HSE06 run on In₂AlAs₃ (Cm), same cell size and shape as In₂AlSb₃ finished: calculated bandgap energy = 0.00 eV
PBEsol run on In5N2PAs2 (Imm2) finished: K0 = 75 GPa
LAK run on Fe₃GaPb₂ (P6/mmm) (remark: doubtful: it includes the strain energy of another functional's geometry) finished: formation energy from the elements = 0.39 eV/atom
r²SCAN+SOC run on In2Al2AsSb3 (Pmm2) (remark: doubtful: it includes the strain energy of another functional's geometry) finished: formation energy from the elements = -0.29 eV/atom
PET-OMAD-S (machine-learned potential) run on Ba₂SrCa (Imm2) finished: cell volume per atom = 50.9 A^3/atom
PBEsol run on AgLi₂LaP₂ (P3̄m1), under uniaxial strain of +1.5% in the [0001] direction finished: cell volume per atom = 17.6 A^3/atom
PET-OMAD-S (machine-learned potential) run on Sc₆AlGaSi₄ (C2/m), biaxial ε∥ = -0.8%, (001) plane finished: cell volume per atom = 18.0 A^3/atom
PBEsol run on Zr₂AgZn (P4/mmm) finished: density of states within about 0.2 eV of the Fermi energy = 0.962 states/eV per atom, ⟨vF⟩ = 3.529 10⁵ m/s
r²SCAN+SOC run on Zr₂TiNbGe₂ (P4̄m2) finished: density of states within about 0.4 eV of the Fermi energy = 0.561 states/eV per atom, enthalpy of mixing ΔH_mix from the P4/nmm end members ZrTiGe and ZrNbGe = -14.38 meV per atom
HSE06 run on CdZn₃Se₄ (P4̄m2) finished: cell volume per atom = 24.5 A^3/atom
PBEsol run on CrMo₂Pd₆Zn₃ (Cmmm) (remark: not the ground state) finished: net magnetization = 0.25 Bohr magnetons per atom
PET-OMat-S (machine-learned potential) run on wurtzite GaN, biaxial ε∥ = -2%, (101̄0) plane finished: cell volume per atom = 11.4 A^3/atom; vs measured: unstrained GaN (P63mc): volume 11.52 Å³/atom (diffraction)